compound	space group	case	observed	method	remark	result
w-boron nitride	-	neutral missing B atom, 48-atom cell	undoped BN (h-BN, P63/mmc): band gap = 6.1 eV	r²SCAN	-	calculated largest eigenvalue gap in the neighborhood of the Fermi level 4.649 eV; calculated E_LUMO − E_HOMO 1.062 eV
Pb3Sn2S5 (lead tin sulfide)	C2/m, no. 12	Sb-for-S substitution (site 1 of 3), 1 in 15	-	PBEsol	-	calculated E_LUMO − E_HOMO 0.000 eV
Ru-Ir-Ga-Al compound RuIrGaAl	P4mm, no. 99	(110) surface plane, 6.3 Å film	-	MS2	-	vacuum work function 4.9 eV
M'-yttrium tantalate (010) surface	P2/c, no. 13	16.3 Å film	bulk YTaO4 (C2/c): optical gap = 5.0 eV (single crystal, absorption edge from Tauc plots of polarized transmittance)	vdW-DF2	-	calculated direct gap E_g,dir 4.199 eV
tungsten diphosphide (100) surface	C2/m, no. 12	14.8 Å film	-	PBEsol	-	mean nearest-neighbour (NN) spacing 2.397 Å; vertical distance between the film's topmost and bottommost nuclei 13.09 Å; shortest interatomic distance d_min 2.201 Å
Sc3Sb3SeS2Te6	-	sheet	-	SevenNet-0 (machine-learned potential)	doubtful: the cell and its end members may not have kept one structure	mixing enthalpy ΔH_mix with respect to ScSbSeTe2 and ScSbSTe2 in the same 2D structure 0.809 meV atom⁻¹
titanium dioxide	P6_222, no. 180	neutral interstitial O, 27-atom cell, O-rich	-	r²SCAN	doubtful: it includes the strain energy of another functional's geometry	formation enthalpy 1.0 eV
Mo2Se3Te5V2	Pm, no. 6	-	-	PBE+D3(BJ)	-	calculated energy band gap 0.0 eV
barium disulfide (001) surface	Cmcm, no. 63	15.0 Å film	-	r²SCAN	-	electron affinity (EA) 2.8 eV
SnSSe	P3m1	sheet, 3 layers	-	LDA	doubtful	m_h* (harmonic average over directions) 0.379 m_e
AsGaInP	Cm, no. 8	-	-	PBE	-	unit cell dimension a 13.70 Å; cell parameter along the b axis 4.126 Å; lattice parameter c 11.73 Å
indium disilicate	C2/m, no. 12	-	volume = 11.89 Å³/atom (300 K, diffraction)	optB88-vdW	-	volume per atom 12 Å³ per atom
SnSi3 (tin silicide)	Pmn2_1, no. 31	(100) surface plane, 8.1 Å film, hydrogen-capped	-	BLYP	-	electron affinity (EA) 3.2 eV
nickeline (nickel arsenide)	P6_3/mmc, no. 194	-	formation enthalpy = -72 kJ/mol (hexagonal, 298 K)	revPBE	doubtful: it includes the strain energy of another functional's geometry	ΔE_f -0.2 eV atom⁻¹
B2 CaCd (110) surface	Pm-3m, no. 221	10.7 Å film	-	RPBE	doubtful	electronic density of states near the Fermi level (within about 0.2 eV) 0.751 states/eV per atom
AlInPSb	R3m, no. 160	Sn-for-P substitution, 1 in 7	-	SCAN	-	electronic density of states near the Fermi level (within about 0.4 eV) 0.118 states/eV per atom
aluminum diboride (11-20) surface	P6/mmm, no. 191	4.5 Å film	-	rev-vdW-DF2	-	vacuum work function 5.2 eV
GeC7	P-43m	neutral Li interstitial, 32-atom cell, Ge-rich	-	PBEsol	doubtful: it includes the strain energy of another functional's geometry	formation enthalpy 5.5 eV
MgTa2O6	P42/mnm	(001) surface, 9.2 Å film	bulk MgTa2O6 (P42/mnm): band gap = 4.28 eV (absorption edge in optical transmission)	HSE06@PBE	-	calculated energy band gap 4.6 eV
WMoSe4	Pmma	sheet, 1 layer	-	optB88-vdW	-	ionization energy 5.4 eV
Ge2SeSnTe2	P3m1, no. 156	As-for-Se substitution, 1 in 4	-	rev-vdW-DF2	-	unit cell dimension a 4.170 Å; lattice parameter c 10.82 Å; mean dopant–neighbour distance over the 6 closest atoms 2.811 Å; per-atom volume change ΔV/V_0 -1.488 %
Ga4TeSeS2	P3m1	-	-	PBE+D3(BJ)	-	unit cell dimension a 3.779 Å; lattice parameter c 15.73 Å
HfO8Si2Sn	I-4m2, no. 119	In-for-Si substitution (site 1 of 2), 12.5% In	-	HSE06	-	calculated largest eigenvalue gap in the neighborhood of the Fermi level 4.074 eV; calculated E_LUMO − E_HOMO 0.113 eV; total magnetic moment per cell 0.997 Bohr magnetons; maximum site-projected spin moment 0.135 Bohr magnetons
CdHgSTe (11-20) surface	P3m1, no. 156	8.7 Å film	-	PBE+D3(BJ)	doubtful: it includes the strain energy of another functional's geometry	E_surf 0.3 J/m^2